First-principles data

tetragonal Mg3Pt4Ga [P4/mmm, No. 123] | MACE-MPA-0 (machine-learned potential) | elastic tensor component C44 70.39 GPa | Poisson's ratio (Hill) 0.318 | isotropic aggregate VP 4.058 km s⁻¹ | S-wave velocity of the polycrystalline material 2.098 km s⁻¹ | ΘD (elastic) 279.6 K
monoclinic Y2Re2CSi2 [C2/m, No. 12], at 3 GPa | PBEsol | volume 16.4 A^3/atom
tetragonal Hf2Co2Pt [P4/mbm, No. 127] | PBEsol+SOC | total magnetic moment per atom 0.16 μ_B/atom
monoclinic LiCdI3 [C2/m, No. 12] | vdW-DF3-opt1 | effective mass of electrons 0.33 m0
ramsdellite TiO2 [Pnma, No. 62], +1.2% uniaxial strain along [001] | r²SCAN | strain energy 0.392 meV atom⁻¹ | σ_uniaxial (tensile > 0) 0.946 GPa
rhombohedral NiHf [R-3m, No. 166] | MACE-MPA-0 (machine-learned potential) | volume 17.4 A^3/atom
orthorhombic Mn5Ir [Amm2, No. 38], on the lattice of Mn5Ni | LDA | density of states within about 0.2 eV of the Fermi energy 1.042 states/eV per atom
1T-ZrS2 [P-3m1] | r2SCAN+D3(BJ) | D_calc 3.788 g/cm³ | nearest-neighbor distance averaged over all atoms 2.562 angstrom | cell length a 3.670 angstrom | c-axis lattice parameter 5.839 angstrom | ⟨d⟩ from the S site to its 3 NNs 2.562 angstrom [observed: density 3.87 g/cm³ (hexagonal), a = 3.67, c = 5.84 Å (CdI2 type)]
rhombohedral LaOF [R-3m] | rev-vdW-DF2 | volume 16.1 A^3/atom [observed: volume 15.96 Å³/atom (diffraction)]
monoclinic IrPtCo6Si4 [Pm, No. 6], +1% biaxial strain in the (001) plane | PBEsol | density of states within about 0.4 eV of the Fermi energy 0.849 states/eV per atom | spin polarisation in the vicinity of the Fermi level -15.43 % | maximum atom-resolved spin moment 0.711 μB | strain energy 2.287 meV atom⁻¹ | mean biaxial stress (tension positive) 3.136 GPa
Hf4Pt2In5 [P2/m] | PBEsol | enthalpy of formation -0.52 eV/atom
tetragonal Ru8Ga [I4/mmm, No. 139] | PBEsol+DMFT | maximum dynamically screened moment of a d shell in the paramagnetic state 0.123 μB | largest instantaneous d-shell magnetic moment 1.588 μB | mass enhancement factor 1.211
In2NiFeF7 [Imm2] | PBE+U | total magnetic moment per atom 0.27 μ_B/atom
C6H11NO2 [Pna21], at 8 GPa | HSE06+D3 | volume 6.3 A^3/atom
tetragonal KNaCu2C4 [P4/mmm, No. 123] | HSE06 | calculated band gap 2.60 eV
CaTiO3 [P4mm] | rev-vdW-DF2 | volume 11.8 A^3/atom [observed: CaTiO3 (Pnma): volume 11.17 Å³/atom (diffraction)]
monoclinic CaLaY2Te4 [P2/m, No. 10], +1.6% uniaxial strain along [001] | PET-OMAD-S (machine-learned potential) | volume 29.7 A^3/atom
orthorhombic CoAu3Ni3 [Imm2, No. 44] | r2SCAN-L (remark: doubtful: it includes the strain energy of another functional's geometry) | enthalpy of formation 0.16 eV/atom
monoclinic Sr2HfSnO6 [C2/m, No. 12] | PBEsol (remark: doubtful) | directionally averaged hole effective mass (harmonic mean) 2.051 m0
LaCaPS [R-3m] | PBEsol | D_calc 3.824 g/cm³ | nearest-neighbor distance averaged over all atoms 2.813 angstrom | cell length a 4.733 angstrom | c-axis lattice parameter 32.51 angstrom | ⟨d⟩ from the Ca site to its 4 NNs 2.854 angstrom
monoclinic SrTa2O6 [C2/m, No. 12] | HSE06 | minimum distance from Ta to its nearest neighbors 1.816 angstrom | distance from Ta to its farthest first-shell neighbor 2.211 angstrom
hexagonal VSi2, +0.5% biaxial strain in the (11-20) plane | SCAN | density of states within about 0.2 eV of the Fermi energy 0.556 states/eV per atom
Pb3SnSeTe2S [Pmm2] | HSE06 | volume 30.8 A^3/atom
tetragonal Ca2MgSi2O7 [P-421m, No. 113] | vdW-DF2 | E_onset (α = 10 μm⁻¹) 5.966 eV | optical reflectance for 589 nm light 7.275 % | optical constant n at 589 nm 1.739 | extinction coefficient k at 589 nm 0.000 | optical constant n at 193 nm 2.147 | extinction coefficient k at 193 nm 0.196 [observed: refractive index 1.63 (akermanite, at 589 nm, single value for birefringent crystal)]
trigonal Nb3CrC2N2 [P3m1, No. 156] | PET-OMat-S (machine-learned potential) (remark: without LO-TO splitting) | highest phonon wavenumber at q = 0 (without LO–TO splitting) 686 1/cm
tetragonal Cu2HgTiS4 [I-42m, No. 121], +2.25% uniaxial strain along [100], other dimensions held | WC | strain energy 3.018 meV atom⁻¹ | σ_uniaxial (tensile > 0) 2.114 GPa
orthorhombic Cs4Au2PSb [Amm2, No. 38] | PET-OMat-S+D3(BJ) (machine-learned potential) | minimum optical phonon frequency ω_min at the Γ point (imaginary modes negative) 30.50 1/cm
rhombohedral La2PdCuO6 [R-3, No. 148] | WC | density of states within about 0.2 eV of the Fermi energy 0.479 states/eV per atom
Cd6SSe3Te2 [P3m1] | PBEsol | density of states within about 0.4 eV of the Fermi energy 0.251 states/eV per atom
tetragonal MgSnBi2 [P4/mmm, No. 123] | PBEsol | enthalpy of formation -0.04 eV/atom
monoclinic Cu2ZnSiTe3S [Pc, No. 7] | r²SCAN | volume 24.2 A^3/atom
rhombohedral Sn4ZnSe2Te3 [R3m, No. 160] | GW (G₀W₀@r2SCAN) | calculated band gap 0.41 eV